Fe$_{3}$Sn [Fm$\bar{3}$m] by SCAN → mean density of states in a window of roughly ±0.2 eV centred on E$_{F}$ 0.840 states/eV per atom, average Fermi velocity 3.363 10⁵ m/s, electron spin polarization in an energy window around E$_{F}$ -57.32 %, largest single-site spin moment (m$_{max}$) 2.673 Bohr magnetons [experiment: Fe3Sn (P63/mmc): ordered moment = 2.27 μB (single crystal, for Fe, 2 K, SQUID saturation magnetisation per Fe)]
CaMnCoP$_{2}$ [I$\bar{4}$m2], (100) surface, thickness t = 5.7 Å by rev-vdW-DF2 (remark: doubtful) → mean density of states in a window of roughly ±0.2 eV centred on E$_{F}$ 0.863 states/eV per atom
hafnium titanate (HfTiO$_{4}$) [P2$_{1}$/m], (010) surface, thickness t = 7.7 Å by r²SCAN (remark: doubtful: it includes the strain energy of another functional's geometry) → surface energy per unit area 0.62 J m⁻²
Zn$_{2}$SiGeN$_{4}$ [Pc] by GGA-PBEsol → harmonic average of the effective mass of holes over crystal directions 1.036 mₑ